First-principles data

| Compound | Symmetry | System | Theory | Remark | Result | expt. |
|---|---|---|---|---|---|---|
| MgPd5Te | P4/mmm | neutral Pd-on-Te antisite, 28-atom cell | r2SCAN | - | density of electronic states g(E) within roughly 0.4 eV on either side of the Fermi level 0.593 states/eV per atom | - |
| Au<sub>5</sub>Pd<sub>5</sub>Sc<sub>2</sub> | C2/m | cadmium atom occupying a gold lattice site (Cd<sub>Au</sub>) (next to 4 Au, 6 Pd and 2 Sc), 1 in 15 | r2SCAN+SOC | - | density of electronic states g(E) within roughly 0.4 eV on either side of the Fermi level 0.310 states/eV per atom | - |
| La<sub>2</sub>Ca<sub>3</sub> | R-3m | neutral lanthanum-on-calcium antisite (La<sub>Ca</sub>) (next to 12 Ca), 35-atom cell | r2SCAN | - | density of electronic states g(E) within roughly 0.4 eV on either side of the Fermi level 1.331 states/eV per atom | - |
| 1T-SiTe<sub>2</sub> | - | lead atom occupying a silicon lattice site (Pb<sub>Si</sub>), 1 in 9 | MS-B86bl | - | density of electronic states g(E) within roughly 0.4 eV on either side of the Fermi level 0.414 states/eV per atom | - |
| Ti<sub>4</sub>GeN<sub>2</sub> | Cmcm | zirconium atom occupying a titanium lattice site (Zr<sub>Ti</sub>) (14-fold site), 1 in 24 | PBEsol | - | density of electronic states g(E) within roughly 0.4 eV on either side of the Fermi level 0.484 states/eV per atom | - |
| B2 MnNi | Pm-3m | - | WC | - | density of electronic states g(E) within roughly 0.4 eV on either side of the Fermi level 0.807 states/eV per atom; spin polarisation near the Fermi level -41.42 %; highest spin moment of any atom 3.371 Bohr magnetons | - |
| AlInAs<sub>2</sub> | Amm2 | neutral arsenic vacancy (V<sub>As</sub>) (next to 3 Al, 1 As and 1 In), 48-atom cell | TASK | - | density of electronic states g(E) within roughly 0.4 eV on either side of the Fermi level 0.241 states/eV per atom | - |
| Mg14NiSn | Amm2 | - | rVV10 | - | density of electronic states g(E) within roughly 0.4 eV on either side of the Fermi level 0.413 states/eV per atom | - |
| LiMnAs | P4/nmm | - | PBEsol | - | density of electronic states g(E) within roughly 0.4 eV on either side of the Fermi level 0.236 states/eV per atom; highest spin moment of any atom 3.434 Bohr magnetons | ordered moment = 3.72 μB (tetragonal, antiferromagnetic, for Mn, 1.6 K, neutron powder diffraction) |
| Zn<sub>2</sub>RhTi<sub>3</sub> | P4mm | cadmium atom occupying a zinc lattice site (Cd<sub>Zn</sub>) (next to 1 Rh, 9 Ti and 4 Zn), 1 in 8 | r2SCAN+SOC | - | density of electronic states g(E) within roughly 0.4 eV on either side of the Fermi level 0.688 states/eV per atom | - |
| Sn<sub>2</sub>InFe<sub>3</sub> | Cmmm | - | HSE06 | not the ground state | density of electronic states g(E) within roughly 0.4 eV on either side of the Fermi level 0.359 states/eV per atom; spin polarisation near the Fermi level -14.52 %; highest spin moment of any atom 2.969 Bohr magnetons | - |
| L12 Ru<sub>3</sub>Nb | - | germanium atom occupying a niobium lattice site (Ge<sub>Nb</sub>), 12.5% Ge | MVS | - | density of electronic states g(E) within roughly 0.4 eV on either side of the Fermi level 1.068 states/eV per atom | - |
| Fe3Co4 | R-3m | - | r2SCAN | - | density of electronic states g(E) within roughly 0.4 eV on either side of the Fermi level 0.465 states/eV per atom; spin polarisation near the Fermi level -48.15 %; highest spin moment of any atom 3.053 Bohr magnetons | - |
| Pd<sub>2</sub>YLa | P4/mmm | platinum atom occupying a palladium lattice site (Pt<sub>Pd</sub>), 1 in 16 | HSE06 | - | density of electronic states g(E) within roughly 0.4 eV on either side of the Fermi level 0.625 states/eV per atom | - |
| Au<sub>4</sub>HfMg<sub>3</sub> | P4/mmm | cadmium atom occupying a magnesium lattice site (Cd<sub>Mg</sub>) (site 1 of 2), 1 in 12 | mBEEF | - | density of electronic states g(E) within roughly 0.4 eV on either side of the Fermi level 0.436 states/eV per atom | - |
| Sc<sub>7</sub>Cl<sub>12</sub> | R-3 | yttrium atom occupying a scandium lattice site (Y<sub>Sc</sub>) (6-fold site), 1 in 14 | r2SCAN | - | density of electronic states g(E) within roughly 0.4 eV on either side of the Fermi level 0.702 states/eV per atom | - |
| PdCo<sub>2</sub>Ti<sub>8</sub>Sb<sub>4</sub> | C2 | - | r2SCAN | - | density of electronic states g(E) within roughly 0.4 eV on either side of the Fermi level 0.855 states/eV per atom | - |
| MoNaO<sub>2</sub> | P-1 | - | r2SCAN | doubtful: the cell isn't fully relaxed | density of electronic states g(E) within roughly 0.4 eV on either side of the Fermi level 0.009 states/eV per atom | - |
| SnZnRhRu | F-43m | gallium atom occupying a zinc lattice site (Ga<sub>Zn</sub>), 1 in 8 | PBEsol | - | density of electronic states g(E) within roughly 0.4 eV on either side of the Fermi level 0.321 states/eV per atom | - |
| MgAg3ZnGa | P21/m | - | PBEsol | - | density of electronic states g(E) within roughly 0.4 eV on either side of the Fermi level 0.272 states/eV per atom; Voigt–Reuss–Hill shear modulus 32.57 GPa; modulus of elasticity (Hill average) 87.14 GPa; polycrystalline Poisson's ratio ν (Hill average) 0.338; aggregate compressional wave velocity V<sub>P</sub> 4.063 km s⁻¹; transverse sound velocity v<sub>t</sub> of the polycrystalline aggregate 2.012 km s⁻¹ | - |
| Ge<sub>2</sub>SbTe<sub>3</sub> | P2<sub>1</sub>/m | - | HISS+SOC | - | density of electronic states g(E) within roughly 0.4 eV on either side of the Fermi level 0.209 states/eV per atom | - |
| Sn<sub>4</sub>Cu<sub>3</sub>PdLa<sub>2</sub> | C222 | germanium atom occupying a tin lattice site (Ge<sub>Sn</sub>) (site 2 of 3), 1 in 12 | optB88-vdW | - | density of electronic states g(E) within roughly 0.4 eV on either side of the Fermi level 0.428 states/eV per atom | - |
| Cu<sub>5</sub>Si<sub>2</sub>S<sub>7</sub> | P1 | - | PBEsol | - | density of electronic states g(E) within roughly 0.4 eV on either side of the Fermi level 0.406 states/eV per atom | - |
| TaGe<sub>2</sub> | P6<sub>2</sub>22 | nickel atom occupying a germanium lattice site (Ni<sub>Ge</sub>) (site 2 of 2), 16.7% Ni | HSE03 | - | density of electronic states g(E) within roughly 0.4 eV on either side of the Fermi level 0.469 states/eV per atom | - |